DFT results

Within MACE-MPA-0 (machine-learned potential), orthorhombic ordered NiSi0.5Ge0.5 in Pmc21 (-0.75% uniaxial strain along [010]) is found to have a volume per atom of 13 A^3/atom. When unstrained Ga4Se7Sn (Pc) is measured, the volume is 26.25 Å³/atom (293 K, diffraction). monoclinic Ga4Se7Sn in Pc (-0.5% uniaxial strain along [001]) was studied in r2SCAN, where its volume per atom equals 27 A^3/atom. Experiment gives Au3In (Pmmn) a volume of 17.98 Å³/atom (diffraction). cubic Au3In in Fm-3m was studied in r2SCAN, where its volume per atom equals 19 A^3/atom. Within PBE, orthorhombic HfSi4V3 in Pmm2 is found to have a volume per atom of 14 A^3/atom.